PBE run on Ge2WZr (P-6m2, no. 187) (remark: without LO-TO splitting) finished: highest zone-center phonon frequency = 262 cm⁻¹
rigid-ion Morse (force field) run on ordered Ba0.5Ca0.5TiO3 (R3m, no. 160) (remark: doubtful; without LO-TO splitting) finished: highest zone-center phonon frequency = 853 cm⁻¹
PET-OMat-S (machine-learned potential) run on In2NP (P3m1) (remark: without LO-TO splitting) finished: highest zone-center phonon frequency = 458 cm⁻¹
LDA run on CGa2S (P3m1, no. 156) (remark: without LO-TO splitting) finished: highest zone-center phonon frequency = 641 cm⁻¹
PBEsol run on CdO3V (P4mm, no. 99) (remark: without LO-TO splitting) finished: highest zone-center phonon frequency = 746 cm⁻¹
PBEsol run on ordered Cd0.75Mg0.25S0.5Se0.5 (Cmm2, no. 35) (remark: without LO-TO splitting) finished: highest zone-center phonon frequency = 327 cm⁻¹
PBEsol run on ZrWN2 (P-3m1) (remark: without LO-TO splitting) finished: highest zone-center phonon frequency = 556 cm⁻¹
MACE-MPA-0 (machine-learned potential) run on Li4AlGa3O8 (P-3m1) (remark: without LO-TO splitting) finished: highest zone-center phonon frequency = 884 cm⁻¹
r2SCAN run on As2GaN4Sb5 (P31m, no. 157) (remark: without LO-TO splitting) finished: highest zone-center phonon frequency = 579 cm⁻¹
PET-OMat-S (machine-learned potential) run on rutile-type silicon dioxide, at 5 gigapascals (remark: without LO-TO splitting) finished: highest zone-center phonon frequency = 922 cm⁻¹ [measured: SiO2 (rutile (stishovite), P42/mnm) at ambient pressure: highest zone-centre phonon = 967 cm⁻¹ (Raman scattering)]
PET-MAD-S 1.6 (machine-learned potential) run on ordered AuGaS1.5Se0.5 (Pm, no. 6) (remark: without LO-TO splitting) finished: highest zone-center phonon frequency = 343 cm⁻¹
PET-OMat-S (machine-learned potential) run on As2CoFeNa2 (P-4m2, no. 115) (remark: without LO-TO splitting) finished: highest zone-center phonon frequency = 280 cm⁻¹